First-principles data

MnAl2TiO6 (R3)
functional: PET-OMat-S (machine-learned potential)
volume: 9.9 Å³/atom

Y3Ru (Pnma), -2% biaxial strain in the (001) plane
functional: DFT (PBEsol)
lattice constant a: 7.084 Å
lattice constant b: 8.888 Å
lattice constant c: 6.372 Å
density: 6.088 g/cm³
mean distance to the nearest neighbour: 2.724 Å
shortest distance from Y to its first shell of neighbours: 2.664 Å
expt.: Y3Ru (Pnma): a = 7.325, b = 9.256, c = 6.337 Å (single crystal, single-crystal X-ray diffraction, on the paper's own axes)

Hf3TiW8 (R3m), +1.6% uniaxial strain along [0001]
functional: DFT (PBE)
volume: 18.3 Å³/atom

GaAsP2Te6 (R3)
functional: rVV10
shear modulus (Hill average): 10.70 GPa
Young's modulus (Hill average): 27.99 GPa
elastic constant C11: 48.67 GPa
elastic constant C12: 23.21 GPa
elastic constant C13: 14.54 GPa

InAsN2 (P-4m2)
functional: DFT (PBE)
density of states within about 0.2 eV of the Fermi level: 0.244 states/eV per atom
mean Fermi velocity: 6.171 10⁵ m/s

ferroelectric LiNbO3 (R3c), -1% biaxial strain in the (10-10) plane
functional: PET-OMat-S (machine-learned potential)
volume: 10.9 Å³/atom
expt.: unstrained LiNbO3 (R3c): volume 10.62 Å³/atom (diffraction)

GeSi3O8 (Cmmm), -1.5% biaxial strain in the (010) plane
functional: DFT (PBE)
lowest optical phonon at the zone centre (negative if imaginary): 190.7 cm⁻¹

YSc4N5 (Immm), -0.8% biaxial strain in the (001) plane
functional: DFT (PBEsol)
energy relative to the unstrained cell: 2.308 meV/atom
mean in-plane stress, positive in tension: -3.739 GPa

ScCu3Ga2O6 (C2/m)
functional: DFT (r2SCAN)
volume: 11.5 Å³/atom

Pd4SiGe (P-6m2)
functional: DFT (PBEsol)
formation energy: -0.50 eV/atom

PtFe (Pm-3m), at 7.5 GPa
functional: DFT (PBE)
lattice constant a: 3.025 Å
density: 15.06 g/cm³
mean distance to the nearest neighbour: 2.619 Å
mean distance from the Pt site to its 8 nearest neighbours: 2.619 Å
expt.: PtFe (tetraferroplatinum, P4/mmm) at ambient pressure: density 15.07 g/cm³

ScInGa2O6 (R3), +3% biaxial strain in the (0001) plane
functional: DFT (PBE)
electron effective mass: 0.26 m_e